Simulation summary

NpO2F2 [R-3m] (+2% uniaxial strain along [11-20]) was studied in rVV10, where its frequency of the lowest Γ-point optical mode (negative values denote imaginary frequencies) equals 86.00 1/cm. Within GGA-PBEsol, orthorhombic ordered CdSe<sub>0.125</sub>Te<sub>0.875</sub> [Pmm2] is found to have a bulk modulus B<sub>0</sub> of 42 GPa. CuIn6Sb2 [P-62m] (P-62m order with 42% unlike pairs) was studied in GGA-PBEsol, where its mean atomic volume equals 25.1 Å³/atom. Within r²SCAN, rhombohedral SrPbH<sub>6</sub> [R-3] is found to have a mean atomic volume of 11.9 Å³/atom. HfZr2NbSe8 [P2/m] was studied in PET-OMat-S (machine-learned potential) (remark: doubtful: it includes the strain energy of another functional's geometry), where its ΔH<sub>f</sub> equals -1.18 eV/atom. monoclinic Na<sub>2</sub>BiSbO<sub>4</sub> [C2] was studied in MACE-MPA-0+D3(BJ) (machine-learned potential), where its ΔH<sub>f</sub> equals -1.67 eV/atom. CsMnFeO6 [P-31m] was studied in PBEsol+DMFT (remark: not the ground state), where its calculated electronic band gap equals 0.00 eV. monoclinic V<sub>2</sub>FeCo<sub>3</sub> [C2] (+4.5% biaxial strain in the (001) plane) was studied in GGA-PBEsol, where its unit cell dimension a equals 4.481 Å, its unit-cell parameter b equals 7.936 Å, its c lattice constant equals 4.155 Å, its mass density equals 7.975 g/cm3, its average nearest-neighbour interatomic distance equals 2.408 Å and its shortest bond length from Co to its first coordination sphere equals 2.391 Å. rhombohedral In<sub>2</sub>Al<sub>3</sub>AsBi<sub>4</sub> [R3m] (on the lattice of In2Al3AsSb4) was studied in GGA-PBEsol, where its bulk modulus B<sub>0</sub> equals 60 GPa. cubic NiAl<sub>2</sub> [Fm-3m] was studied in HSE, where its ΔH<sub>f</sub> equals -0.49 eV/atom. orthorhombic SrNb<sub>2</sub>O<sub>6</sub> [Pbcn] (on the lattice of CaNb2O6) was studied in HSE, where its calculated smallest direct gap equals 5.291 eV. Experiment gives unstrained SrNb2O6 (P21/c) a band gap of 4.18 eV (powder, UV-vis diffuse reflectance absorption edge). Within GGA-PBEsol, cubic Co<sub>6</sub>InO<sub>8</sub> [Fm-3m] is found to have a ΔH<sub>f</sub> of -0.96 eV/atom.